Simulation summary

In experiments on Zr0.5Ti0.5O2 (alloy, Pbcn), the band gap is 3.65 eV (diffuse reflectance at room temperature). We ran GW (G0W0 from PBE) on ordered Zr0.5Ti0.5O2 in No. 7 and found that its calculated band gap is 4.6 eV.
We ran HSE06@PBE on the (001) surface of tetragonal BaO2 in I4/mmm (6.8 Å film) and found that its calculated smallest direct gap is 4.242 eV.